First-principles data

* hexagonal Rb3Te2S (P-62m, hexagonal): r2SCAN+rVV10 net magnetization 0.00 μ_B/atom
* tetragonal Zn2TeSe (P-4m2, tetragonal): HSE06+D3 net magnetization 0.00 μ_B/atom
* Li5Fe5Ti2O12 (P1): r²SCAN net magnetization 0.12 μ_B/atom
* orthorhombic YFe4Ge2 (Pnnm, orthorhombic): r²SCAN net magnetization 1.40 μ_B/atom
* rhombohedral Li2BaGa2Ge2 (R-3m, rhombohedral): r²SCAN net magnetization 0.00 μ_B/atom
* monoclinic WMn3B4 (Pm, monoclinic): r²SCAN net magnetization 0.90 μ_B/atom
* hexagonal ZnTi4N3 (P63/mmc, hexagonal): r²SCAN net magnetization 0.00 μ_B/atom
* monoclinic NaHoCl4 (P2/c, monoclinic): r2SCAN+rVV10 (remark: 4f moments left out) net magnetization 0.00 μ_B/atom
* orthorhombic BaCoSi2 (Cmcm, orthorhombic): r²SCAN net magnetization 0.00 μ_B/atom
* trigonal Ti6ON2 (P-31m, trigonal): r²SCAN net magnetization 0.00 μ_B/atom
* Sc3Au4Zn2 (I4/mmm): r²SCAN net magnetization 0.00 μ_B/atom
* BiScO4 (P2/c): r²SCAN net magnetization 0.00 μ_B/atom
* tetragonal Si2BP (P-4m2, tetragonal): r²SCAN net magnetization 0.00 μ_B/atom
* Ag3Au3In (P63/m): r²SCAN net magnetization 0.00 μ_B/atom
* monoclinic C2H6SeSCl2 (P21, monoclinic): r2SCAN+rVV10 net magnetization 0.00 μ_B/atom
* σ-Ta2Al: r²SCAN net magnetization 0.00 μ_B/atom
* monoclinic Tl4TeSe3 (C2/c, monoclinic): r2SCAN+rVV10 net magnetization 0.00 μ_B/atom
* monoclinic CoNi3Si4 (P21/m, monoclinic): r²SCAN net magnetization 0.00 μ_B/atom
* tetragonal Ba3In2O6 (I4/mmm, tetragonal): r²SCAN net magnetization 0.00 μ_B/atom
* monoclinic arsenic monoselenide (As4Se4) (P21/c, monoclinic): HSE06+D3 net magnetization 0.00 μ_B/atom
* monoclinic Zn2HfO4 (C2/m, monoclinic): r2SCAN+rVV10 net magnetization 0.00 μ_B/atom
* monoclinic CaV3O8 (C2/m, monoclinic): HSE (remark: the magnetic order is undecided) net magnetization 0.08 μ_B/atom
* cubic MnSc2O4 (Fd-3m, cubic): HSE net magnetization 0.00 μ_B/atom
* GeSi2O6 (C2/c): r²SCAN net magnetization 0.00 μ_B/atom
* LiTl2InF6 (Fm-3m): r²SCAN net magnetization 0.00 μ_B/atom
* hexagonal Ca5Ir19P12 (P-62m, hexagonal): r²SCAN net magnetization 0.00 μ_B/atom
* Cu2Hg3P10 (R3m): r²SCAN net magnetization 0.00 μ_B/atom
* thorite (thorium(IV) silicate): HSE net magnetization 0.00 μ_B/atom
* ThCr2Si2-type KNi2Se2 (I4/mmm): r²SCAN net magnetization 0.48 μ_B/atom
* cubic Rh2MnPb (Fm-3m, cubic): r²SCAN net magnetization 1.26 μ_B/atom [observed: saturation moment per atom = 1.03 μB (saturation magnetisation)]
* cubic spinel cadmium indium oxide: r2SCAN+rVV10 net magnetization 0.00 μ_B/atom
* monoclinic Rb2KAlO3 (C2/m, monoclinic): r²SCAN net magnetization 0.00 μ_B/atom